Mg3Mn5O4(BO3)4 in P1
functional: r²SCAN+U
calculated band gap: 1.11 eV

ZnGa3SnN5 in P21
functional: r²SCAN
calculated band gap: 1.38 eV

NdZn3Sn in I4mm
functional: r²SCAN
remark: 4f levels left out
calculated band gap: 0.00 eV

Ca4LuO(BO3)3 (lutetium calcium oxyborate) in Cm
functional: HSE
calculated band gap: 6.25 eV

CaAl9Bi2Sb7Te in R3m
functional: HSE
calculated band gap: 1.13 eV

Be3PoTe2 in Imm2
functional: HSE
calculated band gap: 2.40 eV

Cd2TeS in I-42d
functional: HSE
calculated band gap: 1.59 eV

SiO2 (silicon dioxide) in Cc
functional: HSE
calculated band gap: 7.52 eV
observed: SiO2 (phase not stated): band gap = 9.0 eV (300 K)

Li5CuBi2 in P-4m2
functional: HSE
remark: without spin-orbit coupling
calculated band gap: 0.60 eV

IrSn2 in Fm-3m
functional: r²SCAN
calculated band gap: 0.00 eV
observed: band gap = 0 eV (a metal, no gap)

LiSiC2 in I-4m2
functional: HSE
calculated band gap: 2.87 eV

CuFeTeSe in Pmm2
functional: HSE
calculated band gap: 0.77 eV

Ba4Bi2O in I4mm
functional: HSE
calculated band gap: 1.07 eV

MgGaAsS in R3m
functional: HSE
calculated band gap: 1.96 eV

Hf(SeO3)2 (hafnium selenite) in P-3
functional: DD-RSH-CAM with spin-orbit coupling
calculated band gap: 6.82 eV

NdOF (neodymium oxyfluoride) in Pnma
functional: HSE
remark: 4f levels left out
calculated band gap: 6.58 eV

RbAuAl2Te4 in P1
functional: HSE
calculated band gap: 2.64 eV

AgAu4I3Br2 in C2221
functional: HSEsol
calculated band gap: 2.66 eV

KTlIn2TeSe3 in C2
functional: HSE
calculated band gap: 2.45 eV

AlBO3 (aluminum orthoborate) in C2/c
functional: HSE
calculated band gap: 7.88 eV

NdOCl in P4/nmm
functional: r²SCAN+rVV10
remark: 4f levels left out
calculated band gap: 5.07 eV
observed: NdOCl (P4/nmm): band gap = 4.57 eV (nanostructure)

HfTiNb2O6N2 in P-1
functional: r²SCAN
calculated band gap: 2.47 eV

Ge2As2Te5 in P-3m1
functional: HSE
calculated band gap: 0.44 eV

Si3F10 in P-1
functional: HSE
calculated band gap: 2.94 eV